Calculated properties

* GdCuGa2 (Cmmm): DFT-PBE average DOS within approximately ±0.2 eV of the Fermi level 0.592 states/eV per atom, spin polarisation of the electronic states near the Fermi level -7.75 %, largest atomic spin magnetic moment 6.822 μB
* MnFePdNi$_5$ (Amm2, no. 38): DFT-PBE d$_{max}$ from Fe to its first coordination shell 2.664 Å
* rock-salt MgS, +5.4% shear strain between [001] and [110]: DFT-PBE calculated min. direct gap 3.317 eV
* Zn$_2$SSe (Cm, no. 8): PET-OMat-S+D3(BJ) (machine-learned potential) volume 21.0 Å³ per atom
* BiVO$_4$ (P2/m, no. 10): MACE-MPA-0 (machine-learned potential) (remark: doubtful: it relaxed to a cell whose proportions differ from the given one's by over 8%) frequency of the lowest Γ-point optical mode (negative values denote imaginary frequencies) -54.65 cm-1
* PtOTe (P3m1): DFT-PBEsol (remark: doubtful) average DOS within approximately ±0.2 eV of the Fermi level 0.117 states/eV per atom
* W$_2$TeSe$_3$, 2D sheet: Stillinger-Weber (force field) (remark: without LO-TO splitting) maximum zone-center phonon frequency (no LO-TO splitting) 353 cm-1
* WSSe (P$\bar{3}$m1, no. 164): HSE06@PBE calculated band gap 1.20 eV; vs measured: WSSe (P3m1): optical gap = 1.84 eV (film, 1 layer, photoluminescence band centre)